Calculated properties

compound  symmetry  functional  remark  result  experiment
Rb(HF)F·H2O  Cc  DFT (r2SCAN)  -  calculated minimum vertical gap between the valence and conduction bands 6.61 eV  -
Pd2AgTe  Fm-3m  r2SCAN+rVV10  -  formation enthalpy -0.2 eV atom⁻¹  -
HfNbB2  P4/mmm  DFT (r2SCAN)  -  volume per atom 13 Å^3/atom  -
alpha-sodium manganese(III) oxide  C2/m  r2SCAN+U+rVV10  -  theoretical density 4.29 g/cm3; E_compound − E_competing phases -67 meV atom⁻¹  NaMnO2 (β, Pmmn): density = 4.2 g/cm³
rubidium hexafluoroplumbate(IV) (Rb2PbF6)  P-3m1  r2SCAN+rVV10  -  total magnetic moment per atom 0.0 μB per atom  -
PbHfCl6  P-31c  r2SCAN+rVV10  -  formation enthalpy -1.9 eV atom⁻¹  -
trinickel tellurate (Ni3TeO6)  R-3  DFT (r2SCAN)  -  largest local moment 1.63 Bohr magnetons; volume magnetization μ_0M 0.00 T; energetic preference for ferromagnetism over the lowest-lying alternative ordering -21 meV per magnetic atom  Ni3TeO6 (R3): ordered moment = 1.93 μB (for Ni, 1.5 K, neutron powder diffraction)
Nb2ZnBi2  Immm  DFT (PBE)  -  volume per atom 22 Å^3/atom  -
YAuSn  P6_3mc  DFT (PBE)  -  volume per atom 24 Å^3/atom  volume = 22.87 Å³/atom (diffraction)
CsMnO2  Cmcm  r2SCAN+rVV10  -  volume per atom 22 Å^3/atom  -
NaLi4Cu3O12  C2/m  DFT (r2SCAN)  -  volume per atom 10 Å^3/atom  -
Cs2TiS3  Cmcm  DFT (PBEsol)  -  calculated band gap 1.1 eV  -
Tl3MoBr5  C2/m  r2SCAN+U  -  calculated band gap 2.6 eV  -
calcite-type aluminium orthoborate  -  DFT (PBE)  -  modulus of elasticity in shear 134.3 GPa; Young's modulus of elasticity 330 GPa  -
La2Tb3Mg3  Pn-3m  DFT (PBE)  -  volume per atom 30 Å^3/atom  -
BiAlBr4  P3_1  hybrid DFT (HSE06)  -  calculated band gap 1.9 eV  -
RbBeP  Pmn21  r2SCAN+rVV10  -  compression modulus 30 GPa  -
Li4Sn  R-3m  DFT (r2SCAN)  -  volume per atom 18 Å^3/atom  -
TiIrBe2  Fm-3m  DFT (PBE)  -  total magnetic moment per atom 0.0 μB per atom  -
Mg3Au  P6_3/mmc  DFT (PBEsol)  -  total magnetic moment per atom 0.0 μB per atom  -
Si2B2O7  P-31m  DFT (r2SCAN)  -  modulus of elasticity in shear 144 GPa; Young's modulus of elasticity 361 GPa  -
NaNdSe2  P-3m1  r2SCAN+rVV10  4f moments left out  total magnetic moment per atom 0.0 μB per atom  -
zirconium(IV) iodide (ZrI4)  C2/c  r2SCAN+rVV10  -  calculated band gap 2.0 eV  -
Hf2IrGe  Amm2  DFT (r2SCAN)  -  volume per atom 18 Å^3/atom  -